## Cd2ZnS2Te (space group Cm), (010) surface, 6.2 Å film
HISS+SOC results
calculated smallest direct gap: 2.987 eV

## PbClI (space group P3m1, #156), free-standing 2D crystal, 2-layer-thick film
hybrid DFT (HSE06) results
calculated smallest direct gap: 3.695 eV

## RbLiSe(100) slab (space group P4/nmm, #129), 20.5 Å thick layer
hybrid DFT (HSE06) results
calculated smallest direct gap: 3.070 eV

## BaCaHgBi2 (space group Cmc21), (110) surface, 9.4 Å film
HISS+SOC results
calculated smallest direct gap: 0.788 eV

## Ba2InO3Br(100) slab (space group P4/nmm, #129), 6.4 Å thick layer
N12-SX results
calculated smallest direct gap: 2.463 eV

## Sn3As2S6(10-11) slab (space group P-3, #147), 13.2 Å thick layer
HISS results
calculated smallest direct gap: 2.083 eV

## Ba2CdB2O6(100) slab (space group C2/m, #12), 12.7 Å thick layer
HSE03 results
calculated smallest direct gap: 3.841 eV

## InGaTe3(001) slab (space group P2_1/c, #14), 5.5 Å thick layer
hybrid DFT (HSE06) results
calculated smallest direct gap: 2.342 eV

## TiSn2S6 (space group P-31m, #162), free-standing 2D crystal, 2-layer-thick film
rev-vdW-DF2 results
calculated smallest direct gap: 0.648 eV

## Pb4O2SBr2(010) slab (space group C2/m, #12), 4.1 Å thick layer
hybrid DFT (HSE06) results
calculated smallest direct gap: 3.115 eV

## Rb2In2As2O(010) slab (space group C2/m, #12), 8.6 Å thick layer
hybrid DFT (HSE06) results
calculated smallest direct gap: 1.417 eV

## AgCl (space group R3m), (11-20) surface, 8.4 Å film
hybrid DFT (HSE06) results
calculated smallest direct gap: 3.015 eV
experiment: bulk AgCl (phase not stated): smallest direct gap = 5.46 eV (4.2 K, exciton peak plus binding energy, optical absorption)

## Sr2GeNAs (space group P2_1/m, #11)
DFT-PBEsol results
remark: doubtful: the gap is so narrow that the bands may be crossed or inverted
calculated smallest direct gap: 0.646 eV

## CaZnAs (space group C2/m), (001) surface, 12.7 Å film
hybrid DFT (HSE06) results
calculated smallest direct gap: 1.484 eV

## Al2GeS(110) slab (space group I-42d, #122), 3.9 Å thick layer
GW (G0W0@r2SCAN) results
calculated smallest direct gap: 3.141 eV

## Rb2OsO4 (space group I-42m)
sX-LDA results
calculated smallest direct gap: 2.227 eV

## K4OBr2 (space group I4/mmm, #139)
hybrid DFT (HSE06) results
calculated smallest direct gap: 2.204 eV

## Cd2HgO3(11-20) slab (space group R-3m, #166), 5.1 Å thick layer
HISS+SOC results
calculated smallest direct gap: 2.710 eV

## ordered In0.5Al0.5P0.5As0.5 (space group Cm, #8)
hybrid DFT (HSE06) results
calculated smallest direct gap: 1.935 eV

## SrLaAgSTe2(010) slab (space group Cmcm, #63), 7.2 Å thick layer
WC results
calculated smallest direct gap: 1.410 eV

## In3Al2N2P3 (space group Imm2), (010) surface, 5.8 Å film
hybrid DFT (HSE06) results
calculated smallest direct gap: 0.915 eV

## ordered GaP0.5Sb0.5(110) slab (space group I-42d, #122), 12.3 Å thick layer
HISS results
calculated smallest direct gap: 2.094 eV

## wolframite-type GaTaO4 (space group P2/c), (010) surface, 16.7 Å film
HISS+SOC results
calculated smallest direct gap: 5.842 eV

## Cs2SnCl2I2(100) slab (space group I4/mmm, #139), 13.8 Å thick layer
DFT (r2SCAN) results
calculated smallest direct gap: 2.054 eV
experiment: bulk Cs2SnCl2I2 (I4/mmm): optical gap = 2.62 eV

## BiSbSe3 (space group Pmn2_1, #31), free-standing 2D crystal, 1-layer-thick film
HSE06+D3(BJ) results
calculated smallest direct gap: 1.502 eV

## Sr2ScBiO6 (space group R-3), (11-20) surface, 11.6 Å film
hybrid DFT (HSE06) results
calculated smallest direct gap: 2.886 eV

## bismuth selenobromide (BiSeBr) (space group P3m1, #156)
DFT (LDA) results
calculated smallest direct gap: 1.052 eV
experiment: BiSeBr (Pnma): smallest direct gap = 1.54 eV (film, room-temperature photoluminescence peak)

## TaOsSb(110) slab (space group F-43m, #216), 8.7 Å thick layer
hybrid DFT (HSE06) results
calculated smallest direct gap: 0.593 eV

## CaBiO2Cl(010) slab (space group P2_1/m, #11), 8.2 Å thick layer
hybrid DFT (HSE06) results
calculated smallest direct gap: 4.407 eV

## tricalcium aluminate (Ca3Al2O6) (space group I4/mmm, #139)
hybrid DFT (HSE06) results
calculated smallest direct gap: 4.407 eV

## Mo3S2Se3Te (space group Cm), sheet, 2 layers
HISS results
calculated smallest direct gap: 1.078 eV

## ordered BeHg0.5Zn1.5S3(100) slab (space group C2, #5), 16.7 Å thick layer
sX-LDA results
calculated smallest direct gap: 2.879 eV